Computed values

When BeO (P63mc) is measured, the band gap is 10.6 eV. Within SG4, wurtzite beryllium oxide in P6$_{3}$mc is found to have a calculated minimum direct energy gap of 7.434 eV.

CsAlH$_{2}$ in Cmcm was studied in TASK, where its calculated band gap equals 1.66 eV.

Experimentally, AgGaO2 (R-3m) has an optical gap of 2.4 eV (powder, optical onset). Within HSE, AgGaO2 in C2/m is found to have a calculated band gap of 2.03 eV.

Within HISS, BaSe$_{2}$S in P$\bar{4}$2$_{1}$m (-3% uniaxial deformation along [100], cell otherwise fixed) is found to have a lowest zone-centre optic mode frequency (negative when imaginary) of 68.98 cm-1.

Within PET-OMAD-S (machine-learned potential), SrPtCu in P$\bar{6}$m2 is found to have a lowest zone-centre optic mode frequency (negative when imaginary) of 104.3 cm-1.

Within r²SCAN, InGa$_{5}$PBi$_{5}$ in P3m1 is found to have a ρ of 6.876 g cm⁻³, a mean nearest-neighbor separation of 2.671 Å, a lattice parameter along the a axis of 4.420 Å, a lattice parameter c of 21.98 Å and a mean bond length between the Bi site and its 4 nearest neighbours of 2.759 Å.

AgCuGa$_{2}$O$_{4}$ in P$\bar{6}$m2 (-3.6% isotropic strain within the (0001) plane) was studied in LDA+U, where its cell volume per atom equals 10.4 A^3/atom.

Experimentally, Sc2Si2O7 (thortveitite, C2/m) has a refractive index of 1.793 (single crystal, at 589 nm, middle principal value). pyrochlore-type scandium disilicate was studied in GGA-PBEsol, where its ε$_{∞}$ (isotropic average) equals 4.459, its n$_{avg}$ (long-wavelength limit, mean over directions) equals 2.112 and its linear birefringence (e-ray index minus o-ray index) equals 0.000.